Formula; Space group; System; experiment; Method; Remark; Result
Co2NiMoO6; R3, No. 146; -; -; HSE06; doubtful; total magnetic moment per atom 0.40 μB per atom
LaFeIrSi2; I-4m2, No. 119; -; -; PBEsol; -; mean atomic volume 16.6 Å3/atom
CaVNO2; I4/mcm, No. 140; at the lattice parameters of CaTaNO2; -; r2SCAN; -; calculated Eg 0.00 eV
AgPAsN; P1, No. 1; -; -; LDA; doubtful: the cells may differ in a second way, such as a distortion that only some of them made, so their differences needn't come from the stated change; average DOS within approximately ±0.4 eV of the Fermi level 0.147 states/eV per atom
WIr2Co; Ama2, No. 40; -; -; HSE12s; -; total magnetic moment per atom 0.49 μB per atom
ZrCoSn; P-62m; -; volume = 17.48 Å³/atom (diffraction); PBEsol; -; mean atomic volume 17.0 Å3/atom
ordered GaP0.25As0.25Sb0.5; Amm2, No. 38; P = 1 GPa; -; sX-LDA; -; "strong-absorption onset (α = 10 μm⁻¹) 1.835 eV; reflectivity R(λ = 589 nm) 38.48 %; 589 nm refractive index 4.118; k (589 nm) 0.762; 193 nm refractive index 1.144; k (193 nm) 2.561"
CsSrSb; P63/mmc; -; -; HSE12; -; electron effective mass 0.36 m0